Calculated properties

crystal, symmetry, case, method, remark, result, experiment
PdSeI2, P-1, "(010) surface, 12.7 Å film", MGGAC, -, electron affinity 5.93 eV, -
B3P2As, "P3m1, no. 156", -, DFT-r2SCAN, -, volume 12.3 Å³ per atom, -
V6MnIn, "Pm-3, no. 200", "neutral vacant vanadium site, 32-atom supercell, referenced to the pure elements", PET-OMat-S (machine-learned potential), -, formation energy 2.33 eV, -
orthorhombic perovskite SrNbO3, -, "(001) slab, 5.7 Å thin film", DFT-r2SCAN, -, work function 2.52 eV, -
spinel Mg2VO4, -, -, PBEsol+SOC, -, "density of states within about 0.4 eV of the Fermi level 0.369 states/eV per atom; largest spin moment on one atom 0.954 μB; largest orbital moment on one atom, in size 0.024 μB", -
La3NTeSe, "P21/m, no. 11", "(010) slab, 4.2 Å thin film", DFT-r2SCAN, -, surface energy 0.73 J/m², -
RbScO2, I-42d, -, DFT-r2SCAN, -, volume 19.0 Å³ per atom, RbScO2 (P63/mmc): volume = 14.63 Å³/atom (diffraction)
V2CSn MAX phase, P63/mmc, -, DFT-HSE06, -, calculated band gap 0.00 eV, -
Ti2Ru3IrAl2, P4/mmm, "neutral Ti-on-Ru antisite (next to 8 Ti), 32-atom cell, from the pure elements", DFT-r2SCAN, -, formation energy 2.12 eV, -
W2V2S7Se, Cm, "neutral W vacancy (next to 5 S and 1 Se), 24-atom cell, from the pure elements", HSE06+D3(BJ), doubtful: it includes the strain energy of another functional's geometry, formation energy 6.59 eV, -
UPdSb2, "P4/nmm, no. 129", "neutral Pd-on-Sb antisite defect (4-fold site), cell size N_atoms = 32", DFT-PBEsol, -, density of states within about 0.4 eV of the Fermi level 1.775 states/eV per atom; spin polarisation near the Fermi level 1.40 %; net spin moment of the cell 0.385 μB; largest spin moment on one atom 1.864 μB, -
Hf6CN5, "Cmmm, no. 65", "(010) slab, 6.8 Å thin film", DFT-PBEsol, doubtful, density of states within about 0.2 eV of the Fermi level 0.211 states/eV per atom, -